First-principles data

We ran DFT-PBEsol on orthorhombic C₄MoNbTa₂ (Pmmm) and found that its lowest optical phonon at the zone centre (negative if imaginary) is 95.33 cm⁻¹.
When monoclinic CGe₆Si (Pm) is calculated with DFT-HSE06 (remark: doubtful: it includes the strain energy of another functional's geometry), the energy of formation is 0.34 eV per atom.
We ran B3LYP on triclinic AlGa₃Se₆ (P1) and found that its bulk modulus is 27 GPa.
We ran DFT-r2SCAN on Ti2Ge5C7 (R3m) (-1.2% biaxial strain in the (0001) plane) and found that its static permittivity is 15.0.
When trigonal Ba₃Fe₂PbSe₉ (P3̄m1) is calculated with DFT-PBEsol, the energy of formation is -0.84 eV per atom.
When rhombohedral Bi₂GeTe₄ (R3̄m) ([11̄00] axis strained uniaxially by -1.5%) is calculated with rVV10, the volume is 33.7 Å³ per atom. When unstrained Bi2GeTe4 (R-3m) is measured, the volume is 29.61 Å³/atom (diffraction).
We ran DFT-PBEsol on monoclinic Hg₃MgNiRh (C2/m) (P = 12 GPa) and found that its lowest optical phonon at the zone centre (negative if imaginary) is -30.09 cm⁻¹.
When rhombohedral S₃Se₂TeTi₃ (R3) (P = 1 GPa) is calculated with DFT-r2SCAN, the density of states within about 0.2 eV of the Fermi level is 0.258 states/eV per atom.
We ran GW (G0W0 from r²SCAN) on rhombohedral BiCa₂I (R3̄m) and found that its calculated smallest direct gap is 1.968 eV.
We ran DFT-PBEsol on trigonal Al₃IrTi (P3m1) (remark: without LO-TO splitting) and found that its top optical phonon is 404 cm⁻¹.
When cubic Ba₂O₆ScZr (Fm3̄m) is calculated with OFR2, the energy of formation is -3.19 eV per atom.
When KLuO2 (P63/mmc) is calculated with DFT-PBEsol, the lowest optical phonon at the zone centre (negative if imaginary) is 41.61 cm⁻¹, the mean electronic relative permittivity is 3.747, the long-wavelength refractive index (mean over directions) is 1.936 and the birefringence (extraordinary less ordinary index) is -0.158.
We ran DFT-PBEsol on tetragonal Cd₂HgMgSe₄ (I4̄2m) (-1.2% (001) biaxial strain) (remark: without LO-TO splitting) and found that its top optical phonon is 286 cm⁻¹.
When cubic Ca₂GeO₆Si (Fm3̄m) is calculated with r²SCAN+D3(BJ), the volume is 9.6 Å³ per atom.
When CaAgPtGe2 (I-4m2) is calculated with PET-OMAD-S (machine-learned potential) (remark: without LO-TO splitting), the top optical phonon is 256 cm⁻¹.
We ran vdW-DF3-opt1 on AuGe (P63/mmc) and found that its volume is 19.6 Å³ per atom.
When Ag (Fm-3m) (+0.8% uniaxial strain along [111]) is calculated with SCAN, the density of states within about 0.2 eV of the Fermi level is 0.255 states/eV per atom, the mean Fermi velocity is 14.76 10⁵ m/s, the Drude plasma energy (mean over directions) is 9.357 eV, the Drude plasma energy (in the basal plane) is 9.367 eV, the Drude plasma energy (along c) is 9.337 eV and the resistivity times mean free path, ρλ (mean over directions) is 8.447 10⁻¹⁶ Ω m². In the lab, unstrained Ag (Fm-3m) shows a plasma energy of 9 eV, a plasma energy of 8.9 eV (Drude fit to optical data) and a plasma energy of 8.88 eV (Drude fit to reflectance).
We ran DFT-r2SCAN on orthorhombic SrSiO₃ (strontium metasilicate) (P2₁2₁2₁) and found that its energy of formation is -3.23 eV per atom. In the lab, SrSiO3 (C2/c) shows a formation enthalpy of -1633.9 kJ/mol, or -3.3868 eV/atom (298 K).
We ran MACE-MPA-0 (machine-learned potential) on tetragonal AlC₃W₈ (P422) and found that its energy of formation is 0.32 eV per atom.
When monoclinic AgAu₂CsSe₂ (C2/m) is calculated with r²SCAN+D3(BJ)-ATM, the hole mass (harmonic mean over directions) is 0.461 m_e.
We ran DFT-HSE06 on tetragonal Co₂Ga₃Ir (P4/mmm) and found that its net moment is 0.36 μB per atom.
When CdHg3Te2Se2 (C2) is calculated with DFT (LDA), the volume is 30.8 Å³ per atom.
When ZrPd5Ga (P4/mmm) is calculated with optB88-vdW, the density of states within about 0.2 eV of the Fermi level is 0.176 states/eV per atom.
When tetragonal CaCu₃Si (I4mm) is calculated with DFT-r2SCAN, the volume is 16.2 Å³ per atom.